Crystal  Symmetry  Case  Theory  Remark  Result  experiment
Sb2Se3  -  I substituting for Se (site 1 of 3) in a sheet, 5.56% I  HSE06  doubtful  ionization energy 5.0 eV  -
ordered Mg0.75Cd0.25I2  -  nanosheet  revTPSS  -  electron affinity (EA) 3.9 eV  -
Bi3SbTe6  Cm  neutral Sb-on-Bi antisite (site 3 of 3), 30-atom cell  HSE06  -  theoretical max. energy gap near EF 0.426 eV; theoretical E_LUMO − E_HOMO 0.426 eV  -
monoclinic ordered GeS0.2Te0.8  Cm  -  PBE  doubtful: it includes the strain energy of another functional's geometry  formation energy per atom -0.1 eV per atom  -
trigonal Al2Cu  P-3m1  neutral Va_Cu center, aluminum-rich, 27 atoms/cell  LAK  doubtful: it includes the strain energy of another functional's geometry  E_form 0.6 eV  -
trigonal TiCrSe2  P-3m1  (11-20) facet, t_film = 5.4 Å  LDA  -  DOS at the Fermi level 0.538 states/eV per atom; spin polarisation near the Fermi level 33.43 %; highest spin moment of any atom 3.549 Bohr magnetons  -
orthorhombic ordered Sn0.25Ge0.75  Pmn21  Al_Sn center (site 1 of 2), 1 out of 8  PBEsol  -  energy of substitution 0.0 eV  -
rhombohedral GeS  R3m  nanosheet, 1-layer  PBE0@PBE  doubtful  ionization energy 7.4 eV  GeS (orthorhombic (GeS-type, Pnma)): ionisation energy = 5.7 eV (photoemission)
WC-type TaN  -  O_N center, 25% O substitution  PBEsol  -  unit cell dimension a 2.918 Å; c-axis length 2.911 Å; average distance from the impurity site to the 6 nearest atoms 2.240 Å; change in cell volume per atom 0.741 %  -
trigonal Hf2Si3C5  P3m1  P_C center (site 5 of 5), 1 out of 15  PET-OMat-S (machine-learned potential)  -  energy of substitution -0.5 eV  -
B1 CdSe  -  (001) facet, t_film = 8.6 Å  PBEsol+D3(BJ)  doubtful  DOS near EF (about ±0.2 eV) 0.206 states/eV per atom  -
rhombohedral GeSb2SeTe3  R3m  -  rev-vdW-DF2  -  atomic volume 30 Å³/atom  -
rhombohedral Cd4S2SeTe  R3m  -  PBEsol  -  arithmetic mean of the Voigt and Reuss shear moduli 13.67 GPa; VRH-averaged elastic modulus E 37.72 GPa; single-crystal elastic constant C11 74.16 GPa; single-crystal elastic constant C12 44.84 GPa; single-crystal elastic constant C13 37.54 GPa  -
Sb2S3  R-3m  sheet, 1 layer  PBE+D3(BJ)  -  average electron effective mass 0.16 m_0  -
Hf2CSn MAX phase  -  neutral O_i center, 32-atom supercell  PBE  -  largest displacement magnitude among host-lattice atoms 0.472 Å  -
K2WCl6  Fm-3m  -  PET-OMat-S (machine-learned potential)  -  atomic volume 28 Å³/atom  -